Pb1 S4 Zn3 in No. 215 by AM05+U (remark: without LO-TO splitting) => top optical phonon 301 cm⁻¹
Ag1 Hf2 Pd3 in No. 99 by DFT (PBEsol) (remark: without LO-TO splitting) => top optical phonon 188 cm⁻¹
Na4H2O2BrCl in Pm, -2% uniaxial strain along [010] by HSE06 hybrid DFT (remark: without LO-TO splitting) => top optical phonon 3822 cm⁻¹
Al1 Ga1 Pb1 Se4 in No. 125, in the unit cell of PbGaAlS4 by MACE-MPA-0 (machine-learned potential) (remark: without LO-TO splitting) => top optical phonon 388 cm⁻¹
O6 Sc1 Sr2 Ta1 in No. 123, in the unit cell of Ba2ScTaO6 by r2SCAN meta-GGA (remark: without LO-TO splitting) => top optical phonon 794 cm⁻¹
Fr4Au4Se3S in Imm2, at 4.5 GPa by r2SCAN meta-GGA (remark: without LO-TO splitting) => top optical phonon 343 cm⁻¹
Co2 Ir1 Nb1 in No. 123 by DFT-LDA (remark: without LO-TO splitting) => top optical phonon 242 cm⁻¹
scheelite-type YVO4, +2% strain along [001], no Poisson relaxation by r2SCAN meta-GGA (remark: without LO-TO splitting) => top optical phonon 839 cm⁻¹ [expt.: unstrained YVO4 (I41/a): highest zone-centre phonon = 829 cm⁻¹ (Raman)]
Sc2 Se2 Te1 in No. 166 by rVV10 (remark: without LO-TO splitting) => top optical phonon 259 cm⁻¹
Be1 Cd2 Se5 Zn2 in No. 44 by DFT (PBEsol) (remark: without LO-TO splitting) => top optical phonon 480 cm⁻¹
Al2 As1 Ga2 Sb3 in No. 156, ε_biax = +1% in the (11-20) plane by DFT (PBEsol) (remark: without LO-TO splitting) => top optical phonon 321 cm⁻¹
Al4 Ir5 Mo2 Ru1 in No. 139, +1.6% strain along [100], no Poisson relaxation by r2SCAN meta-GGA (remark: without LO-TO splitting) => top optical phonon 393 cm⁻¹
Br1 F3 in No. 36 by r2SCAN+D3(BJ) (remark: without LO-TO splitting) => top optical phonon 638 cm⁻¹
α-VIr, -1.2% uniaxial deformation along [010] by SG4 (remark: without LO-TO splitting) => top optical phonon 335 cm⁻¹
KLiBe2As2 in P-3m1 by PET-MAD-S 1.6 (machine-learned potential) (remark: without LO-TO splitting) => top optical phonon 577 cm⁻¹
ZnTiPt6 in P4/mmm by HSE06 hybrid DFT (remark: without LO-TO splitting) => top optical phonon 241 cm⁻¹
Se1 Sr6 Te5 in No. 12 by DFT (PBEsol) (remark: without LO-TO splitting) => top optical phonon 152 cm⁻¹
Au1 Br3 I1 K1 Rb1 in No. 6 by HSE06 hybrid DFT (remark: without LO-TO splitting) => top optical phonon 179 cm⁻¹
rocksalt PbSe in No. 225 by DFT (PBEsol) (remark: without LO-TO splitting) => top optical phonon 54 cm⁻¹ [expt.: zone-centre TO phonon = 44 cm⁻¹ (NaCl type, 77 K)]
Ga1 Sn1 Y6 Zn4 in No. 12 by DFT (PBEsol) (remark: without LO-TO splitting) => top optical phonon 185 cm⁻¹
Ca1 Mg1 N4 Si2 in No. 82 by r2SCAN meta-GGA (remark: without LO-TO splitting) => top optical phonon 906 cm⁻¹
Al6 Co3 Ni1 Ti2 in No. 107, under an applied pressure of 1.5 GPa by DFT (PBEsol) (remark: without LO-TO splitting) => top optical phonon 390 cm⁻¹
Au3 Mo1 in No. 59 by r2SCAN meta-GGA (remark: doubtful; without LO-TO splitting) => top optical phonon 172 cm⁻¹
Cd1 Mg1 O4 Zn2 in No. 65, +1.5% shear, axes [010] and [001] by SevenNet-0 (machine-learned potential) (remark: without LO-TO splitting) => top optical phonon 527 cm⁻¹